Calculated properties

BaAu2Se2 (space group I41/amd) was studied in DFT (PBE), where its magnetic moment equals 0.00 μB/atom.
MnMo2I8 (space group C2/m) was studied in r2SCAN+U+rVV10, where its volume equals 37.1 Å³/atom.
Within r2SCAN meta-GGA, BiMnO3 (bismuth manganese trioxide) (space group Pna21) is found to have a magnetic moment of 0.80 μB/atom. As measured, BiMnO3 (monoclinic distorted perovskite, C2/c) has a saturation moment per atom of 0.784 μB (magnetization).
Within HSE06 hybrid DFT, TlCuZnSe2 (space group I-4m2) is found to have a computed band gap of 1.38 eV.
Zn3MnS4 (space group I-42m) was studied in r2SCAN meta-GGA, where its magnetic moment equals 0.00 μB/atom.
ordered Sn0.5Ge2.5As2 (space group C2/m) was studied in r2SCAN meta-GGA, where its shear modulus equals 14 GPa and its Young's modulus equals 36 GPa.
LaScO3 (lanthanum scandium oxide) (space group R-3c) was studied in r2SCAN meta-GGA, where its formation energy equals -3.81 eV/atom.
Within r2SCAN meta-GGA, ScTa4N5 (space group I4/m) is found to have a volume of 10.7 Å³/atom.
NaFe2O4 (space group Cm) was studied in r2SCAN meta-GGA, where its formation energy equals -1.55 eV/atom.
Within HSE06 hybrid DFT, cubic CaGeO3 perovskite (space group Pm-3m) is found to have a computed band gap of 2.89 eV.
Within r2SCAN meta-GGA, LiCuFe2TeS3 (space group P2221) is found to have a volume of 20.7 Å³/atom.
CdCl2-type nickelous chloride (element: Ni) was studied in r2SCAN+U (U by linear response), where its band gap by r2SCAN+U, with its own U and no V equals 4.26 eV. In the lab, it shows a band gap of 4.7 eV (single crystal, 100 K, photoconductivity).
Within r2SCAN meta-GGA, an antiperovskite Mn3ZnN(111) slab (space group Pm-3m) is found to have a surface energy of 1.69 J/m2.
Within r2SCAN+rVV10, Rb2BaBr4 (space group I-42d) is found to have a density of 4.24 g/cm³, an energy above competing phases of -3 meV/atom and a cohesive energy of 3.64 eV/atom.
Within r2SCAN meta-GGA, ZnCN2 (zinc carbodiimide) (space group I-42d) is found to have a computed band gap of 3.86 eV. Experimentally, it has a band gap of 4.32 eV (indirect gap).
Within r2SCAN+rVV10, LaTiO3(OH) (space group Aem2) is found to have a magnetic moment of 0.00 μB/atom.
Cr4FeGaSi2 (space group I4/mcm) (double counting: fixed, kelvin: 600) was studied in PBEsol+DMFT at 600 K with a fixed double counting, where its magnetic ions' share of the states at the poorer edge of the gap by DMFT, taken as 0 if there is no gap or a wide band sets it equals 0.0 %.
Within DFT (PBE), Cr5B3 (space group I4/mcm) is found to have a density of 6.61 g/cm³, an energy above competing phases of -6 meV/atom, a cohesive energy of 5.34 eV/atom and a states at Fermi level of 0.78 per eV per atom.
YScFe4B4 (space group P4/mmm) was studied in r2SCAN meta-GGA, where its magnetic moment equals 0.00 μB/atom.
Within r2SCAN+U, La2MgMnO6 (space group P21/c) is found to have a bulk modulus of 157 GPa.
VO(AsO4) (vanadyl arsenate) (space group Cc) (element: Mg) was studied in r2SCAN+U, where its mean voltage of filling it with Mg equals 2.62 V and its capacity on filling it with Mg equals 233 mAh/g.
Within r2SCAN+rVV10, TlInCl2 (space group Pnma) is found to have a magnetic moment of 0.00 μB/atom.
SeBr2 (space group R-3) was studied in HSE06 hybrid DFT, where its computed band gap equals 2.47 eV.
Within HSE06 hybrid DFT, FeAsS (iron arsenide sulfide) (space group Fdd2) is found to have a computed band gap of 0.91 eV. In experiments on FeAsS (P21/c), the band gap is 0.78 eV.